DFT results

compound, symmetry, system, theory, remark, result, observed
Ni5Pt, P-6m2, using the CoNi5 cell parameters, HSE06, -, net magnetic moment μ 0.76 μB/atom, -
AlCuPtIr, F-43m, -, RPA@r2SCAN, -, enthalpy of formation -0.56 eV atom⁻¹, -
Nb3W2Al, P4/mmm, -, r2SCAN, -, e-ph resistivity at 300 K (I ∥ ab) 27.34 uOhm cm; c-axis resistivity due to electron-phonon scattering at 300 K 28.18 uOhm cm; electron-phonon coupling strength λ 0.355; electronic MFP λe (T = 300 K) 6.484 nm, -
Zn2Ba3As4, C2/m, using the Ba3Zn2P4 cell parameters, r2SCAN, -, average nearest-neighbor distance 2.742 Å; average As-site bond length (first coordination sphere) 2.523 Å, -
Zr2Nb2CN, P2/m, -, r2SCAN+D3(BJ), -, mean atomic volume 15.0 Å³/atom, -
PdRbKH2, Cmcm, -, EV93, -, average high-frequency dielectric constant 4.624; directionally averaged long-wavelength refractive index 2.150, -
delafossite CoPtO2, -, -, HISS, -, calculated bandgap 0.00 eV, "band gap 0 eV (delafossite 3R, metallic, no gap)"
In2CdSiAs4, I-42m, -, PBEsol, -, elastic tensor component C44 39.27 GPa; ν (Hill average) 0.294; polycrystalline P-wave velocity 4.303 km/s; polycrystalline shear wave velocity 2.323 km/s; θD from the mean sound velocity 261.1 K, -
BiSbS2F2, Pmn2_1, -, SCAN+rVV10, -, mean atomic volume 18.5 Å³/atom, -
Sr2Ag2SeTeF2, P4mm, -, TASK, -, effective mass of electrons 0.39 m₀, -
ordered Mg0.5Cd0.5S, R-3m, -, r2SCAN, -, enthalpy of formation -0.94 eV atom⁻¹, -
beta-GaS, P6_3/mmc, "[1-100], [0001] shear strain component = +1.2%", HSE06+D3, -, average nearest-neighbor distance 2.327 Å; shortest Ga–neighbor distance in the first coordination shell 2.327 Å; longest Ga bond length in the first coordination shell 2.455 Å, -
TiIr2In, I4/mmm, -, PBEsol, doubtful, "unscreened plasma energy averaged over polarisation directions 4.987 eV; in-plane Drude plasma frequency 2.489 eV; product of resistivity and electron mean free path, averaged over directions 14.56 10⁻¹⁶ Ω m²; ρ0λ within the basal plane 56.66 10⁻¹⁶ Ω m²", -
ZnCuPtHf, F-43m, using the TaPtCuZn cell parameters, PET-OMAD-S (machine-learned potential), without LO-TO splitting, highest optical phonon frequency at Γ 181 cm-1, -
Zr2SnSe3Te3, Cm, -, PBEsol, -, calculated bandgap 0.00 eV, -
TiSi4C5, I-4, +1.2% biaxial strain parallel to (001), r2SCAN, -, elastic strain energy 3.357 meV/atom; avg. in-plane stress (+ = tension) 4.062 GPa, -